Formula  Space group  System  observed  Method  Volume [A^3/atom]
ordered In0.8Ga0.2As0.2Sb0.8  R3m, #160  -  -  PBEsol  32.1
Sr2SH2  I4/mmm  -  -  r²SCAN  19.0
Cl4Cs2Sr  I4/mmm, #139  -  -  PBEsol+D3(BJ)  36.4
Sn2GeSi2  R-3m  -0.8% biaxial strain in the (0001) plane  -  r2SCAN+SOC  25.9
Au2NiZn3  P4/mmm, #123  -  -  r2SCAN+rVV10  14.1
Sc3Se2S2  C2/m  +2% biaxial strain in the (001) plane  -  r²SCAN  21.9
AuC2K  P42/mmc, #131  -  -  HSE06  26.1
AlGa3In2N6  P3m1, #156  -  -  PET-MAD-S 1.6 (machine-learned potential)  12.6
Br2Cs2I4MnSr  I4/mmm, #139  -  -  r2SCAN+rVV10  41.3
ordered Sn0.5Ge0.5  P-6m2, #187  -0.75% uniaxial strain along [0001]  -  GFN1-xTB (tight binding)  28.3
Cl4Cs2Mg  I4/mmm, #139  -  Cl4Cs2Mg (Pnma): volume 34.72 Å³/atom (diffraction)  PET-OMAD-S (machine-learned potential)  30.4
CaCuPtSi2  I-4m2, #119  +1.2% biaxial strain in the (001) plane  -  vdW-DF3-opt1  16.8